First-principles data

At the PET-OMat-S (machine-learned potential) level, PbSiCSn [P3m1] shows an average volume per atom of 20.9 Å^3/atom.

At the GGA-PBEsol level, RuCo2Ni2Si10 [R3m] (at 3 GPa) shows an average volume per atom of 12.9 Å^3/atom.

Measurements on unstrained SnPtTi (F-43m) find a volume of 19.48 Å³/atom (diffraction). According to GGA-PBEsol, half-Heusler SnPtTi (-1.5% equibiaxial strain in (001)) has an average volume per atom of 19.2 Å^3/atom.

According to LAK, ordered Hg<sub>0.5</sub>Zn<sub>0.5</sub>S<sub>0.75</sub>Se<sub>0.25</sub> [P3m1] has an average volume per atom of 24.7 Å^3/atom.

At the rigid-ion Morse (force field) level, GeSiO4 [P321] shows an average volume per atom of 18.2 Å^3/atom.

According to GGA-PBEsol, OsMg<sub>2</sub>H<sub>6</sub> [Fm-3m] (-1% equibiaxial strain in (111)) has an average volume per atom of 7.9 Å^3/atom.

At the GGA-PBE level, WCS [C2/m] (at 10 GPa) shows an average volume per atom of 11.5 Å^3/atom.

At the GGA-PBEsol level, ordered In<sub>0.5</sub>Ga<sub>0.25</sub>Al<sub>0.25</sub>P [P-4m2] shows an average volume per atom of 22.7 Å^3/atom.

At the GGA-PBEsol level, LiBSe<sub>2</sub> [Cm] (at 10 GPa) shows an average volume per atom of 15.3 Å^3/atom.

According to AM05, TaSbO5 [P2/m] (+1.6% biaxial strain in the (001) plane) has an average volume per atom of 14.3 Å^3/atom.

According to SCAN, 4H-GeC [P6<sub>3</sub>mc] (+1% equibiaxial strain in (0001)) has an average volume per atom of 12.2 Å^3/atom.

In experiments on CrSb (P63/mmc), the volume is 19.88 Å³/atom (diffraction). According to GGA-PBEsol, NiAs-type CrSb has an average volume per atom of 19.6 Å^3/atom.

According to PET-OMat-S (machine-learned potential), FeBiSc<sub>2</sub>O<sub>6</sub> [Cm] (+1% equibiaxial strain in (001)) has an average volume per atom of 18.2 Å^3/atom.

At the GFN1-xTB (tight binding) level, ordered W<sub>0.5</sub>Mo<sub>0.5</sub>SSe [P3m1] (+1.5% equibiaxial strain in (0001)) shows an average volume per atom of 18.8 Å^3/atom.

At the PBE+D3(BJ) level, BaCuSnO4 [I4mm] shows an average volume per atom of 14.2 Å^3/atom.

According to PET-OMAD-S (machine-learned potential), Al<sub>2</sub>CuPt [P-3m1] has an average volume per atom of 15.9 Å^3/atom.

Experimentally, unstrained PbSe (Fm-3m) has a volume of 28.67 Å³/atom (298 K, diffraction). According to GFN1-xTB (tight binding), B1 PbSe (-2% equibiaxial strain in (111)) has an average volume per atom of 25.7 Å^3/atom.

According to PBE+D3(BJ), Se<sub>2</sub>S [C2] (-2% equibiaxial strain in (001)) has an average volume per atom of 23.2 Å^3/atom.

According to GFN1-xTB (tight binding), ordered Hf<sub>0.25</sub>Ti<sub>0.75</sub>O<sub>2</sub> [C2/m] (+1% equibiaxial strain in (100)) has an average volume per atom of 9.8 Å^3/atom.

At the SevenNet-0 (machine-learned potential) level, Zr<sub>2</sub>HfGeO<sub>8</sub> [Amm2] shows an average volume per atom of 11.5 Å^3/atom.

Experimentally, Fe (Fm-3m) has a volume of 11.58 Å³/atom (diffraction). According to GGA-PBE, Fe [Fm-3m] (remark: doubtful) has an average volume per atom of 10.2 Å^3/atom.

At the r²SCAN level, Ti2Sn3O10 [Cmm2] shows an average volume per atom of 11.4 Å^3/atom.

At the PBEsol+D3(BJ) level, CdAs2 [I4122] (+2% biaxial strain in the (001) plane) shows an average volume per atom of 23.8 Å^3/atom.

According to Stillinger-Weber (force field), Cd3Hg2Se5 [I-4m2] (-2.4% biaxial strain in the (110) plane) has an average volume per atom of 27.2 Å^3/atom.